Q: What does r2SCAN give for Ti2CuPd5 in I4/mmm (-3.6% biaxial strain in the (001) plane) (remark: doubtful: two programs disagree under PBEsol)?
A: The net spin moment is 0.15 μB/atom.

Task: estimate the LDA result for Sr2AgAuCo2Si4 in C222.
Answer: net spin moment 0.18 μB/atom

Task: estimate the MS1 result for Al3Rh2Mn in P4/mmm, #123 (+3% biaxial strain in the (110) plane, other dimensions held).
Answer: net spin moment 0.37 μB/atom

Task: estimate the PBEsol+SOC result for RuVO4 in Cmmm, #65 (on the lattice of TaRuO4).
Answer: net spin moment 0.19 μB/atom

Q: What does LDA give for CoNbTi4 in P4/mmm, #123?
A: The net spin moment is 0.00 μB/atom.

Experiment gives unstrained Co2FeGe (full-Heusler, Fm-3m) a saturation moment per atom of 1.385 μB.
Q: What does r2SCAN give for L21 Co2FeGe (-1.2% uniaxial strain along [110])?
A: The net spin moment is 1.50 μB/atom.

Task: estimate the MS-B86bl result for AlFe in Pm-3m, #221.
Answer: net spin moment 0.33 μB/atom

Q: What does r²SCAN+D3(BJ)+SOC give for CdI2-type VTe2 (-1.5% biaxial strain in the (0001) plane)?
A: The net spin moment is 0.44 μB/atom.

Q: What does TASK give for Ni2SiO4 in Fd-3m (+1.6% biaxial strain in the (110) plane)?
A: The net spin moment is 0.57 μB/atom.

Q: What does PBEsol give for Mn2BeO3 in Imm2, #44 (remark: not the ground state)?
A: The net spin moment is 1.67 μB/atom.

Task: estimate the PBEsol result for MoLu3O6 in R-3, #148 (remark: doubtful).
Answer: net spin moment 0.30 μB/atom

Q: What does PBEsol give for Pd4Ru3CoSi4 in I-42m, #121?
A: The net spin moment is 0.10 μB/atom.

Q: What does r2SCAN give for FeSi2 in I4/mcm, #140 (remark: not the ground state)?
A: The net spin moment is 0.39 μB/atom.

Q: What does r2SCAN give for MnCs2I5Br in I4mm, #107?
A: The net spin moment is 0.34 μB/atom.

Q: What does LDA give for Fe4GaZn in P-1?
A: The net spin moment is 1.53 μB/atom.

Experiment gives GaNiFe2 (F-43m) a saturation moment per atom of 1.222 μB (inverse Heusler, Hg2CuTi type, SQUID magnetometry).
Task: estimate the r²SCAN+rVV10 result for GaNiFe2 inverse Heusler alloy.
Answer: net spin moment 1.32 μB/atom